compound, symmetry, case, expt., theory, result
Pt₂Si, "P31m, #157", "neutral silicon antisite on the platinum site (SiPt) (4-fold site), Pt-rich limit, 27-atom supercell", -, DFT-PBEsol, formation energy 4.26 eV
MgO, Fm-3m, -, band gap 7.8 eV, DFT-HSE06, calculated band-gap energy 6.45 eV